ReCl6 (R-3) by rev-vdW-DF2 → net moment 0.14 μB/atom
Mn₄CrSbO₈ (C2) by PBE+U → largest spin moment on one atom 4.590 μB
Li2VBiO6 (R3), +1% biaxial strain in the (0001) plane by GGA-PBEsol → lattice constant a 5.261 Å, lattice constant c 14.02 Å, density 5.482 g/cm³, mean distance to the nearest neighbour 1.932 Å, shortest distance from Bi to its first shell of neighbours 2.065 Å, longest distance from Bi to its first shell of neighbours 2.225 Å
Be2Mn (P63/mmc) by GGA-PBEsol → energy of formation -0.26 eV/atom
tantalum(IV) oxide (TaO₂) (I4₁/amd) by GGA-PBEsol → volume 11.7 Å³/atom; vs expt.: TaO2 (I41/a): volume 11.31 Å³/atom (diffraction)
CdBe₂N₂ (P3̄m1) by GGA-PBEsol → lowest optical phonon at the zone centre (negative if imaginary) 105.7 cm⁻¹, mean electronic relative permittivity 7.519, long-wavelength refractive index (mean over directions) 2.742
Al₅GaN₆ (P31m) by PET-OMat-S (machine-learned potential) → volume 10.8 Å³/atom
ordered Al₀.₇₅In₀.₂₅P (P4̄3m), on the lattice of InGa3P4 by GGA-PBEsol → lowest optical phonon at the zone centre (negative if imaginary) 89.52 cm⁻¹, mean electronic relative permittivity 8.911, long-wavelength refractive index (mean over directions) 2.985, birefringence (extraordinary less ordinary index) 0.000
NiCuAl (I4̄m2) by MACE-MPA-0 (machine-learned potential) → volume 14.3 Å³/atom
Hf₃TiCN₃ (P4mm), +2% biaxial strain in the (110) plane, other dimensions held by MACE-MPA-0 (machine-learned potential) → energy relative to the unstrained cell 18.04 meV/atom, mean in-plane stress, positive in tension 11.95 GPa
ordered In₀.₆Ga₀.₄P₀.₆As₀.₄ (Imm2), -0.75% biaxial strain in the (010) plane by HSE → calculated smallest direct gap 1.440 eV
TlIn₂P₃ (P3m1), +3% uniaxial strain along [1-100] by SevenNet-l3i5 (machine-learned potential) → lowest optical phonon at the zone centre (negative if imaginary) 44.46 cm⁻¹